LuLi2GaS4 (space group I-4)
functional: PET-OMat-S (machine-learned potential)
second-order elastic constant C44: 18.68 GPa
ν_H: 0.337
polycrystalline P-wave velocity: 4.003 km s⁻¹
shear sound speed (polycrystalline): 1.985 km s⁻¹
Debye characteristic temperature from elastic data: 234.4 K

wurtz-kesterite Ag2ZnSiS4
functional: LDA+U
theoretical direct band gap: 1.683 eV
experiment: optical gap = 3.28 eV (at an unstated temperature, by diffuse reflectance spectroscopy)

SrMoAsO6 (space group P312)
functional: PET-OMat-S (machine-learned potential)
mean atomic volume: 13.9 Å^3/atom

Na3CdH5 (space group I4/mcm)
functional: DFT-HSE06
theoretical band gap E_g: 4.03 eV

LaAlTe2 (space group Pm), -3.6% [001] uniaxial strain
functional: PET-OMat-S (machine-learned potential)
mean atomic volume: 29.1 Å^3/atom

LiPdH (space group P4/mmm)
functional: DFT-HSE06
mean atomic volume: 10.1 Å^3/atom

GaAl3N3P (space group Amm2)
functional: PET-OMat-S+D3(BJ) (machine-learned potential)
G_VRH: 79.32 GPa
VRH-averaged elastic modulus E: 201.4 GPa
ν_H: 0.270
H_V (empirical estimate): 11.98 GPa
polycrystalline P-wave velocity: 8.289 km s⁻¹
shear sound speed (polycrystalline): 4.655 km s⁻¹

Fr2MnCl6 (space group Fm-3m)
functional: DFT-HSE06
theoretical band gap E_g: 2.34 eV

SrMg2O3 (space group Immm)
functional: MACE-MPA-0 (machine-learned potential)
ΔH_f: -2.79 eV atom⁻¹

TiNI (space group P4/nmm)
functional: r2SCANh
theoretical direct band gap: 1.285 eV

HfZr2Rh (space group P4/mmm)
functional: DFT-HSE06
mean atomic volume: 20.0 Å^3/atom

TiRh2In (space group Fm-3m), using the MgRh2In cell parameters
functional: DFT-r2SCAN
remark: without LO-TO splitting
highest-frequency Γ mode without LO–TO splitting: 204 cm^-1

CsSnGaF6 (space group P1), -2.4% [001] uniaxial strain
functional: DFT-HSE06
remark: doubtful: this method may have relaxed the cell to another structure than the given one
theoretical band gap E_g: 5.58 eV

NaH4WNS4 (space group I-4)
functional: rVV10
lowest zone-centre optic mode frequency (negative when imaginary): -72.10 cm^-1

Ca2AsF (space group Pmmn)
functional: DFT-r2SCAN
lowest zone-centre optic mode frequency (negative when imaginary): 82.56 cm^-1
lattice thermal conductivity at room temperature, averaged over x, y and z: 5.145 W/m-K
orientation-averaged phonon thermal conductivity at room temperature for isotopically pure material: 5.185 W/m-K

Nb2CuC (space group P6_3/mmc)
functional: AM05
mean atomic volume: 13.8 Å^3/atom

HfMoSn (space group I4/mmm)
functional: DFT-r2SCAN
ΔH_f: -0.17 eV atom⁻¹

La5Ag (space group P4/mmm), biaxial ε_∥ = +3%, (110) plane
functional: PET-OMat-S (machine-learned potential)
E_strain: 8.214 meV atom⁻¹
avg. in-plane stress (+ = tension): 1.237 GPa

InAl5As3P3 (space group P3m1), biaxial ε_∥ = -3%, (0001) plane
functional: DFT-PBEsol
remark: without LO-TO splitting
highest-frequency Γ mode without LO–TO splitting: 467 cm^-1

Hf4IrAu (space group P4/mmm), +2% [001] uniaxial strain
functional: PET-OMat-S (machine-learned potential)
lowest zone-centre optic mode frequency (negative when imaginary): 60.86 cm^-1

CuO (space group P4_2/mmc), biaxial ε_∥ = +3%, (100) plane
functional: DFT-HSE06
density of states within about 0.2 eV of the Fermi energy: 0.390 states/eV per atom
average electron speed at the Fermi level: 3.806 10⁵ m/s
E_strain: 14.74 meV atom⁻¹
avg. in-plane stress (+ = tension): 7.009 GPa

LiIrSe2 (space group R-3m), biaxial ε_∥ = -3%, (11-20) plane
functional: DFT-PBEsol
mean atomic volume: 17.4 Å^3/atom

In5AlAs2Sb4 (space group P3m1), biaxial ε_∥ = -2%, (0001) plane
functional: DFT-PBEsol
lowest zone-centre optic mode frequency (negative when imaginary): 22.59 cm^-1

Fe6SnPb5 (space group Imm2)
functional: DFT-r2SCAN
density of states within about 0.4 eV of the Fermi energy: 0.544 states/eV per atom
spin polarization P close to the Fermi level: -25.67 %
highest zone-center phonon frequency of the computed cell: 227.6 cm^-1
maximum local spin moment: 2.827 μ_B
energy relative to the composition-weighted average of FeSn and FePb in their P6/mmm forms: 2.636 meV atom⁻¹

Hf2TiPt9 (space group P-3m1), biaxial ε_∥ = -1.5%, (0001) plane
functional: DFT-r2SCAN
density of states within about 0.4 eV of the Fermi energy: 0.412 states/eV per atom
E_strain: 11.47 meV atom⁻¹
avg. in-plane stress (+ = tension): -8.054 GPa

Zr2Si2TeSe (space group P4mm), biaxial ε_∥ = +1%, (110) plane
functional: LAK
density of states within about 0.2 eV of the Fermi energy: 0.138 states/eV per atom

ordered Cd0.8Zn0.2S (space group I-4m2)
functional: MS1
theoretical direct band gap: 1.679 eV

Sc4In3N7 (space group R3m), -1.5% [0001] uniaxial strain
functional: r2SCAN+SOC
theoretical band gap E_g: 1.25 eV

ordered InAs0.25P0.75 (space group Pm-3m), -1% [110] uniaxial strain
functional: DFT-PBEsol
lowest zone-centre optic mode frequency (negative when imaginary): 37.05 cm^-1

InGa2P2As (space group Cm)
functional: LAK
remark: doubtful: it includes the strain energy of another functional's geometry
ΔH_f: -0.49 eV atom⁻¹

HfMoTi2N4 (space group Pmm2)
functional: DFT-PBEsol
lowest zone-centre optic mode frequency (negative when imaginary): 181.5 cm^-1
e-ph coupling constant: 0.424
electron mean free path λ (300 K): 4.296 nm

Ag2CuSbSe4 (space group I-42m)
functional: DFT-PBEsol
K_0: 60 GPa